DFT results

With MS-PBEl, we obtain for the (110) facet of tetragonal Pd2ScY (space group P4/mmm, #123) (slab thickness = 7.1 Å) a calculated VBM–CBM gap of 0.00 eV.
With HLE17, we obtain for rhombohedral CuRb2Cs3Sb2 (space group R-3m, #166) a calculated VBM–CBM gap of 1.48 eV.
Calculations on monoclinic Hg4CdZn2STe6 (space group Cm, #8) with vdW-DF-C09 yield a calculated VBM–CBM gap of 0.00 eV.
With HSE03, we obtain for the (101) facet of tetragonal SnNi2Hf2 (space group P42/mnm, #136) (slab thickness = 9.7 Å) a calculated VBM–CBM gap of 0.00 eV.
Calculations on tetragonal Al6PtSr (space group P4/mmm, #123) with HSEsol+SOC yield a calculated VBM–CBM gap of 0.00 eV.
With r2SCAN+SOC, we obtain for trigonal ZnAuLaAs2 (space group P3m1, #156) a calculated VBM–CBM gap of 0.00 eV.
Calculations on the (001) surface of LiRuO3 (space group Pnma) (10.0 Å film) with HSE06 (remark: doubtful) yield a calculated VBM–CBM gap of 0.42 eV.
With HSEsol, we obtain for an atomically thin sheet of triclinic ReNbS4 (space group P-1, #2) (thickness 1 layer) a calculated VBM–CBM gap of 0.59 eV. Experiment gives ReNbS4 (alloy, P-6m2) an optical gap of 1.03 eV (1 layer, FTIR absorption onset).
With r2SCAN, we obtain for the (100) facet of monoclinic Sn2Si5 (space group C2/m, #12) (16.4-Å-thick slab passivated with hydrogen) a calculated VBM–CBM gap of 0.52 eV.
Calculations on the (100) facet of tetragonal PdCs2I2Cl4 (space group I4/mmm, #139) (slab thickness = 4.0 Å) with PBEsol yield a calculated VBM–CBM gap of 1.07 eV.
With HISS, we obtain for the (010) facet of orthorhombic Ba3SiI2 (space group Fddd, #70) (slab thickness = 3.5 Å) a calculated VBM–CBM gap of 0.99 eV.
Calculations on an atomically thin sheet of rhombohedral zirconium(IV) selenide (space group R-3m, #166) (2L) with N12-SX yield a calculated VBM–CBM gap of 1.12 eV. In the lab, ZrSe2 (P-3m1) shows a band gap of 1.1 eV (film, doped, 1 layer, 300 K, ARPES).
With HSE06, we obtain for triclinic Sn2Zn2NAs3 (space group P1, #1) a calculated VBM–CBM gap of 0.29 eV.
With HSE06, we obtain for monoclinic Cd3SSe2 (space group Cc, #9) a calculated VBM–CBM gap of 1.69 eV.
Calculations on TaNbPd6 (space group P-6m2) with HSE06 yield a calculated VBM–CBM gap of 0.00 eV.
Calculations on cubic TlKCl2 (space group Fm-3m, #225) with r2SCAN yield a calculated VBM–CBM gap of 4.26 eV.